DFT results

According to HSE06, AlFe<sub>2</sub>W in P4/mmm (remark: doubtful: it includes the strain energy of another functional's geometry) has a formation enthalpy of 0.45 eV atom⁻¹.
According to r²SCAN-L, the neutral N vacancy (V<sub>N</sub>) (site 2 of 3) in Zr<sub>3</sub>Hf<sub>2</sub>C<sub>2</sub>N<sub>3</sub> in Cm (30-atom cell) has a near-Fermi-level density of states (DOS, window half-width ≈ 0.4 eV) of 0.275 states/eV per atom.
At the r2SCAN level, a neutral Te vacancy in Ba2AgCuTe2F2 in P-4m2 (32-atom cell) shows a mean radial displacement of the defect's first coordination shell (positive outward) of -0.423 angstrom and a largest atomic shift in the host crystal of 0.944 angstrom.
According to PET-OMat-S (machine-learned potential), a (100)-oriented RuV<sub>7</sub> surface in I4/mmm (10.5 Å film) has a γ<sub>surf</sub> of 2.61 J m-2.
At the MACE-MPA-0 (machine-learned potential) level, ZrSi2-type hafnium digermanide shows a mean atomic volume of 17.8 Å³ per atom. In experiments on it, the volume is 18.03 Å³/atom (diffraction).
According to WC, a (100)-oriented Ru<sub>2</sub>HfSi<sub>2</sub> surface in I4/mmm (6.1 Å film) has a near-Fermi-level density of states (DOS, window half-width ≈ 0.2 eV) of 0.613 states/eV per atom.
According to HSE06, a (100) slab of Au<sub>2</sub>Zr (about 7 Å thick) has a calculated VBM–CBM gap of 0.00 eV.
According to r2SCAN, La<sub>3</sub>SeS<sub>2</sub> in P-3m1 has a lattice parameter a of 4.212 angstrom and a lattice constant c of 10.32 angstrom.
At the r2SCAN level, P at the Se position (P<sub>Se</sub>) (next to 1 As and 1 Se) in As<sub>2</sub>Se<sub>5</sub> (arsenic pentaselenide) in Fdd2 (1 in 20) (remark: doubtful) shows a total magnetic moment per cell of 1 μB and a largest on-site spin moment of 0.384 μB.
According to PET-OMAD-S (machine-learned potential), Ga<sub>6</sub>Ti<sub>10</sub>N in P-31m has a formation enthalpy of -0.70 eV atom⁻¹.
At the r²SCAN+rVV10 level, Cd substituting for Mg in Mg2GeO4 in Fd-3m (1 in 16) shows a substitutional energy of 4.31 eV.
At the r²SCAN+rVV10 level, the (100) surface plane of Zr<sub>2</sub>Si (dizirconium silicide) in I4/mmm (5.8 Å film) shows a near-Fermi-level density of states (DOS, window half-width ≈ 0.2 eV) of 1.033 states/eV per atom.